compound	space group	system	method	remark	result	experimental value
C1b PtMnSb	-	-	r2SCAN	-	net spin moment 1.38 μ_B/atom	saturation moment per atom 1.36 μB (polycrystal, 100 K, magnetometry)
SnGeO2	No. 129	+4.5% biaxial strain in the (001) plane, other dimensions held	HSE06@PBE	-	calculated E_gap 2.13 eV	-
Sc5YN6	No. 47	-1.6% biaxial strain in the (001) plane	r2SCAN	-	cell parameter a 3.181 Å; unit-cell parameter b 4.517 Å; length of lattice vector c 9.796 Å; ρ 4.692 g/cm^3; mean NN distance 2.244 Å; minimum distance from Y to its nearest neighbors 2.259 Å	-
Hf2YKSe6	No. 38	-	PBEsol	-	ΔEf -1.25 eV atom⁻¹	-
AgCs5Se3	No. 189	-	LDA	doubtful: it includes the strain energy of another functional's geometry	ΔEf -0.85 eV atom⁻¹	-
NiCoO4	-	sheet	LDA	-	net spin moment 0.16 μ_B/atom	-
Zn3O4	No. 227	+2.4% biaxial strain in the (111) plane	LDA	-	calculated E_gap 0.00 eV	-
Si8C7Ge	No. 6	-	PET-OMat-S (machine-learned potential)	without LO-TO splitting	highest phonon wavenumber at q = 0 (without LO–TO splitting) 845 cm-1	-
ZrRu2N3	P-3m1	-	PBEsol	-	ΔEf -0.34 eV atom⁻¹	-
WTaO5	No. 38	-	PBEsol	-	ρ 7.808 g/cm^3; mean NN distance 1.919 Å; cell parameter a 3.831 Å; unit-cell parameter b 3.819 Å; length of lattice vector c 12.93 Å; average of the 6 shortest interatomic distances from the Ta site 1.995 Å	-
AlIn3P4	No. 24	-	PET-OMat-S (machine-learned potential)	-	ΔEf -0.33 eV atom⁻¹	-
AgAuS	Cmcm	-	PBEsol	-	modulus of rigidity (Hill average) 12.78 GPa; polycrystalline Young's modulus (Hill) 34.61 GPa; ν_VRH 0.354; polycrystalline P-wave velocity 2.466 km s⁻¹; vt (polycrystal) 1.171 km s⁻¹; θD from elastic constants 144.5 K	-
Ni3Li3OF7	No. 160	-	PBE+U	-	largest single-site spin moment (m_max) 1.810 Bohr magnetons	-
indium phosphide	-	-4.5% biaxial strain in the (001) plane	SevenNet-0 (machine-learned potential)	-	strain energy 33.42 meV per atom; mean in-plane stress (negative in compression) -4.477 GPa	-
Bi2Pt2Te5	No. 164	-	HSE06	-	calculated E_gap 0.00 eV	-
FePd2Pt	Fmmm	spins ferromagnetic	BLYP	-	average DOS within approximately ±0.4 eV of the Fermi level 0.901 states/eV per atom; near-EF spin polarization -28.44 %; largest single-site spin moment (m_max) 3.200 Bohr magnetons	-
WMoN2	No. 156	-	PBE	-	ΔEf -0.29 eV atom⁻¹	-
GaInPAs	No. 115	+1.5% biaxial strain in the (001) plane, other dimensions held	PET-MAD-S 1.6 (machine-learned potential)	-	strain energy 4.714 meV per atom; mean in-plane stress (negative in compression) 2.018 GPa	-
BaSrHfZrO6	P2/m	-	MACE-MPA-0+D3(BJ) (machine-learned potential)	-	V/N 14.5 Å^3/atom	-
GeSi4C4Sn	P3m1	-	r2SCAN	-	average DOS within approximately ±0.2 eV of the Fermi level 0.088 states/eV per atom	-
PdPtRb4C4	No. 164	-	PBEsol	-	V/N 25.8 Å^3/atom	-
MoW2Ta2S10	-	sheet	HSE06	doubtful: this k-mesh is coarse for a metal	work function φ 6.01 eV	-
BiCuAg2	No. 156	-	PBE	-	average DOS within approximately ±0.2 eV of the Fermi level 0.367 states/eV per atom	-
SnPbCsI5	No. 69	+1% uniaxial strain along [010]	PBE0@PBE	-	calculated minimum vertical band gap 3.336 eV	-